TlPo (Fm$\bar{3}$m) / DFT (PBEsol) / density 10.29 g/cm³ / states at Fermi level 0.48 per eV per atom
TaC (P63/mmc) / DFT (r2SCAN) / density 14.11 g/cm³ / energy above competing phases 50 meV/atom / cohesive energy 8.42 eV/atom / states at Fermi level 0.20 per eV per atom [experiment: TaC (B1, Fm-3m): cohesive energy 1635 kJ/mol; TaC (fcc, Fm-3m): density 14.48 g/cm³]
Y$_2$Mg$_4$Cd$_2$Te (I4/mmm) / DFT (r2SCAN) / energy of formation -0.38 eV per atom
anti-CdI2-type Ti$_2$O / r2SCAN+rVV10 / spin polarisation of the current, negative for the minority spin 0.0 % / root-mean-square Fermi velocity 4.68 10⁵ m/s / lowest plasma frequency of any direction 3.21 eV / resistivity times mean free path 16.2 10⁻¹⁶ Ω m² / resistivity times mean free path, along the best axis 11.3 10⁻¹⁶ Ω m² / resistivity times mean free path, along the worst axis 20.8 10⁻¹⁶ Ω m²
LaOs$_2$B$_2$ (Fddd) / r2SCAN+rVV10 / density 11.77 g/cm³ / energy above competing phases -62 meV/atom / cohesive energy 7.30 eV/atom / states at Fermi level 0.31 per eV per atom
BiB$_3$O$_6$ (Pca2$_1$) / hybrid DFT (HSE06) / net moment 0.00 μB per atom
SrTeO3 (R3m) / DFT (r2SCAN) / density 4.77 g/cm³ / cohesive energy 4.42 eV/atom [experiment: SrTeO3 (phase not stated): density 4.82 g/cm³]
CaCd(SeCN)$_4$ (P$\bar{1}$) / DFT (r2SCAN) / volume 22.3 Å³ per atom
LiSnN (P63mc) / DFT (r2SCAN) / electronic permittivity 8.55
InPS4 (I-4), start: r²SCAN / G₀W₀@r2SCAN / least direct gap by G0W0 from r2SCAN 4.09 eV / excess of the least direct gap over the band gap by G0W0 from r2SCAN 0.19 eV [experiment: band gap 3.44 eV]
KPbLaSe$_3$ (Cmcm) / DFT (r2SCAN) / mean electron mass 0.26 electron masses
LiTiIr$_2$ (P4/mmm) / DFT (r2SCAN) / energy of formation -0.62 eV per atom
Ca$_2$PdH$_4$ (I4/mmm) / DFT (PBEsol) / net moment 0.00 μB per atom
pyrochlore Sc$_2$Si$_2$O$_7$ / DFT (r2SCAN) / volume 9.1 Å³ per atom [experiment: Sc2Si2O7 (C2/m): volume 11.47 Å³/atom (diffraction)]
RbKPt (F$\bar{4}$3m) / hybrid DFT (HSE06) / theoretical band gap 2.33 eV
GeTe (Pmc2$_1$) / r2SCAN+rVV10 / volume 26.9 Å³ per atom [experiment: GeTe (Fm-3m): volume 27.27 Å³/atom (diffraction)]
AlGeS3 (R-3) / r2SCAN+rVV10 / net moment 0.00 μB per atom
cubic SnWO$_4$ / DFT (r2SCAN) / volume 16.6 Å³ per atom [experiment: SnWO4 (Pnna): volume 13.65 Å³/atom (diffraction)]
AgZn$_4$Te$_4$Br (R3m) / r2SCAN+rVV10 / energy of formation -0.51 eV per atom
Na$_2$MgF$_4$ (Cmmm) / DFT (r2SCAN) / static permittivity 3.9
Li4(BH4)Cl3 (P31c) / DFT (PBEsol) / theoretical least direct gap 6.19 eV
Cd$_3$IBr$_5$ (Pmn2$_1$) / HSE06 with spin-orbit coupling / band gap with spin-orbit coupling in HSE06 2.57 eV / spin splitting at the valence edge in HSE06 105 meV / Rashba coefficient of the valence edge in HSE06 1.14 eV Å / share of the valence edge's spins on one axis in HSE06 100 % / overall share of the valence edge's spins on one axis in HSE06 100 % / spin splitting at the conduction edge in HSE06 0.000 meV
VAl$_3$ (I4/mmm) / DFT (r2SCAN) / volume 14.5 Å³ per atom
BaTiOF4 (Pca21) / DFT (r2SCAN) / net moment 0.00 μB per atom